Measurements on CuTi (P4/mmm) find a volume of 14.08 Å³/atom (diffraction). We ran DFT-PBEsol on CuTi (Cmcm, #63) and found that its volume is 14 Å³/atom. When MoSiC₂ (P6₃mc, #186) (under 6 GPa) is calculated with DFT-PBE, the density of states at the Fermi energy is 0.326 states/eV per atom. We ran PBEsol+SOC on SnO₂ (P4₂/nmc, #137) (remark: doubtful) and found that its orientationally averaged effective hole mass (harmonic average) is 1.070 m_e. We ran DFT (r2SCAN) on zinc-blende MgS (uniaxial strain ∥ [111]: +1.5%) and found that its energy difference ΔE with respect to the unstrained lattice is 1.203 meV per atom and its σ_uniaxial (tensile > 0) is 1.246 GPa.